GaCrMn4O7 (#194); r²SCAN; largest spin moment on one atom: 4.440 μB
VAgF4 (#15); r²SCAN; largest spin moment on one atom: 1.870 μB
La2CoCuSb4 (P-4m2), +0.75% biaxial strain in the (001) plane; WC (remark: doubtful); largest spin moment on one atom: 0.850 μB
MnCrAs2 (#26); GGA-PBEsol; largest spin moment on one atom: 1.976 μB
HgGd2CaO5 (#140); PBE+U; largest spin moment on one atom: 6.840 μB
CrLa3O6 (#36); PBE+U; largest spin moment on one atom: 2.850 μB
Gd5Ge2Si (#63); PBE+U; largest spin moment on one atom: 7.060 μB
V6Li3O16 (#6); r²SCAN; largest spin moment on one atom: 0.640 μB
NaGeVO5 (C2/c); PBE+U; largest spin moment on one atom: 0.000 μB
FeP (#62), same cell size and shape as FeAs; GGA-PBE; largest spin moment on one atom: 1.288 μB; vs experiment: unstrained FeP (Pnma): ordered moment 0.46 μB (for Fe, 4.2 K, Fe I site)
Sr2Mn2O5 (Pbam), spins alternating (100) planes; GGA-PBEsol; largest spin moment on one atom: 3.217 μB; energy relative to the ferromagnetic start: -59.20 meV per Mn atom; vs experiment: Sr2Mn2O5 (Pbam): ordered moment 3.44 μB (for Mn, 20 K, neutron powder diffraction)
FeLi2Te2 (#115); HSE03 (remark: not the ground state); largest spin moment on one atom: 3.587 μB